Simulation summary

At the MACE-MPA-0 (machine-learned potential) level, NbTaK2O6 in C2, #5 shows a formation energy from the elements of -2.63 eV/atom.
At the revTPSS level, Ba2ZrTiO6 in P4/mmm (-1.5% uniaxial strain along [110]) shows an average electron effective mass of 0.68 m0.
At the PET-OMat-S (machine-learned potential) level, RhCu5Al2 in R-3m shows an elastic constant C44 of 32.28 GPa, a polycrystalline Poisson's ratio ν (Hill average) of 0.400, a longitudinal sound speed in the polycrystalline material of 4.963 km s⁻¹, an aggregate shear-wave velocity VS of 2.029 km s⁻¹ and an elastic-constant Debye temperature TD of 292.9 K.
Measurements on InSe (P63/mmc) find a band gap of 1.34 eV (single crystal, 17 K, optical absorption edge). At the rSCAN level, beta-InSe shows a calculated band gap of 0.83 eV.
According to DFT-PBE, LaBe2N2Cl in P-6m2, #187 has a calculated band gap of 1.48 eV.
When RhPb2 (I4/mcm) is measured, the volume is 21.64 Å³/atom (diffraction). According to DFT-PBEsol, RhPb2 in I4/mcm has an average volume per atom of 21.6 Å³/atom.
According to DFT (r2SCAN), TaNb4CN4 in Amm2 has an average volume per atom of 11.0 Å³/atom.
According to MACE-MPA-0 (machine-learned potential), Sr3GeS in P3m1 has a formation energy from the elements of -0.87 eV/atom.
According to DFT-PBEsol, InAl3P2As2 in Pmm2 (+3% biaxial strain in the (010) plane) has an average volume per atom of 23.8 Å³/atom.
At the MACE-MPA-0 (machine-learned potential) level, CrWO4 in Cmmm, #65 (under uniaxial strain of +1.5% in the [001] direction) (remark: doubtful: it relaxed to a cell whose proportions differ from the given one's by over 8%) shows an average volume per atom of 11.4 Å³/atom.
At the rev-vdW-DF2 level, Hf2CSi in Pmmn, #59 (remark: doubtful: it includes the strain energy of another functional's geometry) shows a formation energy from the elements of -0.69 eV/atom.
At the PBE+U level, BaSr2Cr2O6 in I4/mmm shows a net magnetization of 0.55 μB/atom.